ordered Ge₀.₅Si₀.₅O₂(110) (C222₁), t_film = 5.0 Å by vdW-DF-cx -> conduction band minimum below the vacuum level 4.00 eV
cubic gallium nitride(110), t_film = 20.7 Å by optB86b-vdW -> conduction band minimum below the vacuum level 4.40 eV [experiment: GaN (P63mc): electron affinity 4.11 eV]
Be3 Mg1 O4(010) (Cm), t_film = 4.3 Å by PBE0@PBE -> conduction band minimum below the vacuum level 1.54 eV
Br1 Cl2 I1 Sr2(112̄0) (R3m), t_film = 9.6 Å by PBE+D3 -> conduction band minimum below the vacuum level 2.84 eV
Nb1 O8 Sc2 Ta1(001) (Immm), t_film = 3.4 Å by GGA-PBEsol -> conduction band minimum below the vacuum level 4.28 eV
Bi1 Sb1 Sn1 Te4 (R3m), free-standing 2D crystal, 1L by LAK (remark: doubtful: the k-points may have missed a band edge, or a crossing of bands) -> conduction band minimum below the vacuum level 4.07 eV
Ba3 O6 Sc2(101) (I4/mmm), t_film = 8.1 Å by r2SCAN+rVV10 -> conduction band minimum below the vacuum level 1.24 eV
zinc-blende Si₀.₅Ge₀.₅(110), d_slab = 15.7 Å, hydrogen termination by rSCAN -> conduction band minimum below the vacuum level 3.54 eV
Bi1 Br1 O4 Sc2(101) (P4/mmm), t_film = 7.2 Å by GGA-PBE -> conduction band minimum below the vacuum level 2.56 eV
1T-SnSe2 (P-3m1), sheet, 3 layers by LDA -> conduction band minimum below the vacuum level 5.59 eV [experiment: SnSe2 (P-3m1): electron affinity 5.18 eV (n-type)]
Pb3SnSeTe3 (P4/mmm), (110) surface, 6.4 Å film by GGA-PBE -> conduction band minimum below the vacuum level 3.40 eV
rock-salt calcium selenide(001), t_film = 5.9 Å by PBE+D3 -> conduction band minimum below the vacuum level 2.42 eV [experiment: CaSe (Fm-3m): electron affinity 2.32 eV (temperature dependence of conductivity and thermionic emission)]